Simulation summary

Sc₈SnGe₃N₂ (Amm2)
functional: HSE06
calculated band gap: 0.00 eV

Zr4N3 (C2/m)
functional: r2SCAN+SOC
density of states within about 0.2 eV of the Fermi level: 0.360 states/eV per atom

SrMg2Hg2 (I4/mmm), +2.4% biaxial strain in the (100) plane, other dimensions held
functional: HSE06
calculated band gap: 0.00 eV

NiFe₃O₆ (Cmmm), -4.5% strain applied along the [001] axis
functional: PBEsol
remark: doubtful
volume: 9.2 Å³ per atom

SnZn₃S₂Se₂ (Cmm2)
functional: r²SCAN
electron effective mass: 0.29 electron masses

Ni₂Au₃CuSn₆ (P3̄1m), biaxially strained by +0.5% in the (0001) plane
functional: PBEsol
volume: 19.6 Å³ per atom

ScNi₂ (Fd3̄m), -1% strain applied along the [001] axis
functional: r2SCAN+rVV10
volume: 13.2 Å³ per atom
observed: unstrained ScNi2 (Fd-3m): volume 13.84 Å³/atom (diffraction)

HfZrSn₂As₂ (I4̄m2)
functional: PBEsol
formation energy: -0.55 eV per atom